Calculated properties

Task: estimate the HISS result for a (001) slab of TlCO2H (thickness ≈ 9 Å, S substituted for the outermost O).
Answer: electron affinity 3.37 eV

Task: estimate the HSE06 result for neutral V(Al) (4-fold site) in CaCu2Al2 (space group I4/mmm) (cell size N_atoms = 30).
Answer: density of states within about 0.4 eV of the Fermi level 0.402 states/eV per atom

Task: estimate the PBEsol result for neutral Cd(Te) (next to 6 Pb) in Pb5CdSe3Te3 (space group P1) (cell size N_atoms = 24).
Answer: mean outward shift of the defect site's first shell of neighbours -0.033 Å and largest shift of a host atom 0.117 Å

Q: What does r2SCAN+rVV10 give for NbNi3 (space group P63/mmc)?
A: The energy of formation is -0.27 eV/atom.
In the lab, NbNi3 (δ) shows a formation enthalpy of -130 kJ/mol, or -0.33 eV/atom.

Task: estimate the HSE06 result for Ba2AuIn4Ge3 (space group C222).
Answer: density of states within about 0.4 eV of the Fermi level 0.324 states/eV per atom

Q: What does RS-DDH give for Sn3GeSSe7 (space group P3m1)?
A: The computed widest gap near the Fermi level is 0.817 eV and the computed gap between filled and empty levels is 0.817 eV.

Q: What does r2SCAN give for PdAu2Zn2 (space group R-3m)?
A: The volume is 15.5 Å³/atom.

Task: estimate the PBEsol result for the Ag2Zn3Ga2 (100) surface (space group C2/m) (film thickness 8.6 Å) (remark: doubtful).
Answer: density of states within about 0.2 eV of the Fermi level 0.302 states/eV per atom

Task: estimate the HSE06 result for the (11-20) surface of Ga2AlB2As5 (space group R3m) (3.7 Å film).
Answer: electron affinity 3.75 eV

Q: What does r2SCAN give for W(V) in V2MoB6 (space group P6/mmm) (1 of 6 replaced)?
A: The density of states within about 0.4 eV of the Fermi level is 0.421 states/eV per atom.

Q: What does HSE06 give for the Gd3CuO6 (110) surface (space group P-1) (film thickness 8.8 Å)?
A: The largest spin moment on one atom is 6.919 μB.

Q: What does r2SCAN give for the (10-10) surface of VCo3Ni3 (space group P63/m) (11.4 Å film) (remark: doubtful)?
A: The density of states within about 0.2 eV of the Fermi level is 0.740 states/eV per atom, the spin polarisation near the Fermi level is -41.60 % and the largest spin moment on one atom is 2.109 μB.

Task: estimate the LDA result for the Ti2RhNiSb2 (11-20) surface (space group R3m) (film thickness 8.4 Å) (remark: doubtful: it includes the strain energy of another functional's geometry).
Answer: surface energy 1.66 J/m2

Task: estimate the BEEF-vdW result for Ba3Ca3Mg2 (space group C2/m).
Answer: density of states within about 0.4 eV of the Fermi level 1.254 states/eV per atom

Task: estimate the HSE06 result for Mg2Zn3S5 (space group Imm2).
Answer: lattice constant a 3.898 Å, lattice constant b 19.57 Å, lattice constant c 5.512 Å, density 3.199 g/cm³, mean distance to the nearest neighbour 2.368 Å and shortest distance between two atoms 2.353 Å

Q: What does PET-OMAD-S (machine-learned potential) give for TaW4Mo (space group P-3m1)?
A: The bulk modulus is 270 GPa.

Q: What does PBEsol give for neutral V(In) in CeCu2In (space group Fm-3m) (cell size N_atoms = 32) (remark: doubtful)?
A: The net spin moment of the cell is 2.409 μB.

Task: estimate the PBEsol result for the AgAlS2 (010) surface (space group Pna21) (film thickness 3.9 Å).
Answer: computed smallest direct gap 3.180 eV
In the lab, bulk AgAlS2 (I-42d) shows a band gap of 3.19 eV (single crystal, 300 K, thermoreflectance).

Task: estimate the r2SCAN result for InAl5P2Bi3As (space group P1) (remark: doubtful: it includes the strain energy of another functional's geometry).
Answer: energy of formation -0.24 eV/atom

Task: estimate the PBEsol result for neutral In(Sb) (site 4 of 5) in In7P2Sb5 (space group Cm) (42-site supercell, all Δμ = 0 relative to the elemental phases).
Answer: defect formation energy 1.33 eV

Q: What does MACE-MPA-0 (machine-learned potential) give for Zn(Mn) in YMnGe (space group Pnma) (1 of 8 replaced)?
A: The substitution energy is -0.26 eV.

Q: What does MS0 give for CaPdAuGa2 (space group P4/nmm) (remark: doubtful: it includes the strain energy of another functional's geometry)?
A: The energy of formation is -0.77 eV/atom.

Q: What does r2SCAN+SOC give for Au(Hg) in YHg3 (space group P63/mmc) (1 of 18 replaced) (remark: doubtful: it includes the strain energy of another functional's geometry)?
A: The substitution energy is -0.31 eV.

Task: estimate the HSE12 result for a (110) slab of WMoGe4 (thickness ≈ 9 Å, Ta substituted for the outermost Mo).
Answer: density of states within about 0.2 eV of the Fermi level 0.439 states/eV per atom